* CoAsO4 (space group C2/m), sheet, 1 layer: r2SCAN+D3(BJ) VBM depth below vacuum 7.8 eV
* Hg3SSe2 (space group Cmc21, no. 36), (100) surface, 19.2 Å film: DFT-PBEsol VBM depth below vacuum 5.3 eV
* ReTe2, neutral Te vacancy (site 1 of 4) in a sheet, 36-atom cell: DFT (LDA) (remark: doubtful) VBM depth below vacuum 4.5 eV
* SiC, P replacing Si (P(Si)) in a sheet, 2.78% P: HISS VBM depth below vacuum 3.4 eV
* NbVO5 (space group P21/m, no. 11), (010) surface, 5.5 Å film: DFT-HSE06 VBM depth below vacuum 8.3 eV
* In4Al3GaS6Se2, sheet: PBEsol+D3 (remark: doubtful) VBM depth below vacuum 6.2 eV
* AgSbS2 (space group P2/c, no. 13), (001) surface, 5.4 Å film: DFT-HSE06 VBM depth below vacuum 5.7 eV
* Na2Li2SrP2 (space group R-3m, no. 166), (11-20) surface, 8.8 Å film: HSE12s VBM depth below vacuum 3.8 eV
* P2S3 (space group Pmn21, no. 31), isolated sheet, 3 layers: DFT (LDA) VBM depth below vacuum 6.1 eV
* Sr2YSbO6 (space group R-3, no. 148), (11-20) surface, 11.7 Å film: DFT-HSE06 VBM depth below vacuum 6.6 eV
* NaCuZrTe3 (space group Pnma), (100) surface, 22.1 Å film: DFT-HSE06 VBM depth below vacuum 4.0 eV
* In3Al2NP4 (space group Cm), (010) surface, 5.9 Å film: DFT-PBEsol VBM depth below vacuum 5.4 eV
* HfNb2TiO8 (space group Cmm2, no. 35), (010) surface, 10.1 Å film: DFT-r2SCAN VBM depth below vacuum 4.0 eV
* CuBSSe (space group Cc, no. 9), (010) surface, 14.4 Å film: DFT-r2SCAN VBM depth below vacuum 5.3 eV
* YBiV2O8 (space group I-4m2), (100) surface, 7.2 Å film: LDA+U VBM depth below vacuum 7.6 eV
* CsRbO (space group R3m, no. 160), (11-20) surface, 10.3 Å film: DFT-HSE06 VBM depth below vacuum 2.7 eV
* Ag2HgGeSSe3 (space group Cm), (010) surface, 4.1 Å film: DFT-HSE06 VBM depth below vacuum 6.4 eV
* TlSe-type InGaSe2, (100) surface, 4.0 Å film: r2SCAN+D3(BJ)-ATM VBM depth below vacuum 5.6 eV
* ZnSiO3 (space group Pnc2, no. 30), (010) surface, 10.8 Å film: optB88-vdW VBM depth below vacuum 6.8 eV
* Mg2Cd2STe3 (space group Cm, no. 8), (010) surface, 8.9 Å film: r2SCAN+D4 VBM depth below vacuum 5.9 eV
* WMoS4 (space group Cmm2, no. 35), isolated sheet, 1 layer: optB88-vdW VBM depth below vacuum 6.0 eV
* In4Se3S, Ga replacing In (Ga(In)) (site 1 of 4) in a sheet, 12.5% Ga: r2SCAN+D4 VBM depth below vacuum 6.3 eV
* LuYO4, (010) slab, about 7 Å thick (on the ordered crystal's own axes): rev-vdW-DF2 VBM depth below vacuum 4.4 eV
* RbInPo (space group Cmcm), (001) surface, 11.0 Å film: DFT-r2SCAN VBM depth below vacuum 3.5 eV
* CaAg2Se2 (space group P-3m1), (11-20) surface, 4.3 Å film: DFT-PBEsol VBM depth below vacuum 4.9 eV
* Ba2Si (space group Pnma, no. 62), (001) surface, 10.0 Å film: vdW-DF3-opt1 VBM depth below vacuum 2.3 eV
* BiMnO3 (space group Pnma, no. 62), (001) surface, 10.8 Å film: DFT-r2SCAN VBM depth below vacuum 4.6 eV
* Ba2MgO3 (space group C2/c, no. 15), (001) surface, 12.5 Å film: WC VBM depth below vacuum 3.6 eV
* Ba2FeBiO6 (space group Fm-3m, no. 225), (110) surface, 8.7 Å film: DFT-r2SCAN (remark: not the ground state) VBM depth below vacuum 5.1 eV
* TiO2 (space group Pnma, no. 62), (001) surface, 18.1 Å film: HSEsol VBM depth below vacuum 7.7 eV [experiment: TiO2 (P42/mnm): ionisation energy = 7.36 eV (single crystal, (001) face, photoelectron spectroscopy)]
* NaTaN2 (space group I-42d), (110) surface, 11.3 Å film: DFT-r2SCAN VBM depth below vacuum 3.9 eV
* MgZnO2 (space group Pmma, no. 51), (100) surface, 14.8 Å film: HSE12 VBM depth below vacuum 6.4 eV